DFT results

r2SCAN with independent particles and HSE06's gap, at long wavelengths gives 3C-SiC (F-43m) (on the r2SCAN structure) a n of 2.47 and a linear birefringence of 0.000. Measurements on it find a refractive index of 2.64 (3C, at 620 nm, 293 K). Measurements on SiC (6-layer polytype, P63mc) find a size of the birefringence of 0.043 (at 589 nm, Thibault's sodium-light value). r2SCAN0 predicts that GdS₃Sc (Pnma) has an E_f of -2.39 eV per atom. G0W0 from r2SCAN+U gives manganese germanium diarsenide (MnGeAs₂) (I4̄2d) (r2SCAN-optimized structure) a calculated smallest valence-to-conduction band separation at the same k-point of 1.94 eV. HSE06 gives K3Cu3Th2S7 (Cmcm) (on the r2SCAN structure) a calculated energy band gap of 2.32 eV. Experiment gives K3Cu3Th2S7 (Cmcm) an optical gap of 2.49 eV (at an unstated temperature, by optical spectroscopy). optB86b-vdW gives zinc-blende aluminum antimonide an aggregate shear modulus of 29.3 GPa, an isotropic Young's modulus of 74.1 GPa, a polycrystalline Poisson's ratio ν of 0.265, an elastic constant C11 of 79.5 GPa, an elastic constant C12 of 39.2 GPa and an elastic constant C13 of 39.2 GPa. In the lab, it shows a shear modulus of 31.1 GPa (zincblende, isotropic polycrystal average), a Young's modulus of 83 GPa (polycrystal, 298 K), a Poisson's ratio of 0.33 (zincblende), a C11 of 89.4 GPa (300 K) and a C12 of 44.27 GPa (single crystal, 300 K). revTPSS predicts that cubic BAs (F-43m) has an a-axis length of 4.770 Å. Experimentally, it has a = 4.777 Å. revPBE gives Cs₃Cu₂I₅ (Pnma) (remark: it relaxed far from the starting structure) an E_f of -1.02 eV per atom. G0W0 from PBE predicts that Rb4Ge(P2S6)2 (C2/c) (on the r2SCAN+rVV10 structure) has a calculated smallest valence-to-conduction band separation at the same k-point of 3.82 eV. PBEsol predicts that strontium gallate (SrGa₂O₄) (P2₁/c) has a high-frequency dielectric constant of 3.46. LDA gives FeSi2 (Cmce) an E_f of -0.56 eV per atom. Measurements on it find a formation enthalpy of -18.6 kcal/mol (298 K). r2SCAN+rVV10 predicts that cubic Laves phase Co₂Zr has an E_f of -0.22 eV per atom. In experiments on Co2Zr (Fd-3m), the formation enthalpy is -107 kJ/mol (298 K, direct synthesis calorimetry). diffusion Monte Carlo gives B2 cesium iodide (after r2SCAN+rVV10 structural relaxation) a cohesive energy of 2.88 eV per atom. Experimentally, CsI (Pm-3m) has a cohesive energy of 534 kJ/mol (heats of formation).